Computed values

Calculations on ordered Hg0.5Zn0.5S (space group P3m1, No. 156) (ε_[0001] = +1.6%, uniaxial) with DFT-PBE yield a cell length a of 4.003 Å, a c lattice constant of 6.793 Å, a density of 5.816 g/cm^3, an avg. NN distance rNN of 2.429 Å, a shortest Zn–neighbor distance in the first coordination shell of 2.360 Å and a longest Zn–neighbour distance in the first coordination sphere of 2.428 Å.

Calculations on hexagonal In2S4Zn (space group P63mc, No. 186) with PET-OMat-S+D3(BJ) (machine-learned potential) (remark: without LO-TO splitting) yield a highest-frequency Γ mode without LO–TO splitting of 368 cm⁻¹.

Calculations on Pt5Te4 (space group P21/c, No. 14) with DFT-PBEsol yield an enthalpy of formation of -0.29 eV per atom.

Calculations on BiLiSe3 (space group R-3c, No. 167) with DFT-PBE (remark: doubtful: it includes the strain energy of another functional's geometry) yield an enthalpy of formation of -0.24 eV per atom.

With PET-MAD-S 1.6 (machine-learned potential), we obtain for MgN2Si (space group P3m1, No. 156) (remark: without LO-TO splitting) a highest-frequency Γ mode without LO–TO splitting of 1070 cm⁻¹. Experimentally, MgN2Si (wurtzite-derived orthorhombic, Pna21) has a highest zone-centre phonon of 1026 cm⁻¹ (powder, Raman).

Calculations on Rb2WF4Cl2 (space group P4/mmm) with DFT-PBE yield a DOS within ~0.2 eV of EF of 0.908 states/eV per atom.

Calculations on a sheet of CsF (on the lattice of TlF) with DFT-PBEsol yield a calculated energy band gap of 3.59 eV.

Calculations on BaBiNaO6Zr (space group F-43m, No. 216) (-2.4% (001) biaxial strain) with PET-MAD-S 1.6+D3(BJ) (machine-learned potential) yield a cell volume per atom of 13.8 Å³ per atom.

With DFT-PBEsol, we obtain for 4H-Ag (space group P63/mmc, No. 194) a C13 of 81.94 GPa, a C33 of 193.5 GPa and a C44 of 30.06 GPa.

With DFT-PBE, we obtain for HgPbSe2 (space group P3m1, No. 156) an electron effective mass of 0.17 m_0.

With MACE-MPA-0 (machine-learned potential), we obtain for γ-CMo (remark: without LO-TO splitting) a highest-frequency Γ mode without LO–TO splitting of 506 cm⁻¹.

With DFT-r2SCAN, we obtain for ordered BaZr0.5Ti0.5O3 (space group P4/mmm, No. 123) a cell volume per atom of 13.8 Å³ per atom.

With DFT-PBE, we obtain for 4H-Ge (remark: without LO-TO splitting) a highest-frequency Γ mode without LO–TO splitting of 279 cm⁻¹. Measurements on Ge (diamond cubic, Fd-3m) find a highest zone-centre phonon of 300.5 cm⁻¹ (300 K, micro-Raman spectroscopy).

With PET-OMat-S (machine-learned potential), we obtain for InS6SbSr2 (space group Pmm2, No. 25) a B0 of 39 GPa.

With DFT-PBEsol, we obtain for ordered Zr0.5Ti0.5N (space group R-3m, No. 166) (+0.8% (0001) biaxial strain) a relative change in the (0001) interplanar spacing of -0.654 %.

With optB88-vdW, we obtain for ScV2N2Br (space group P-6m2) a cell volume per atom of 13.2 Å³ per atom.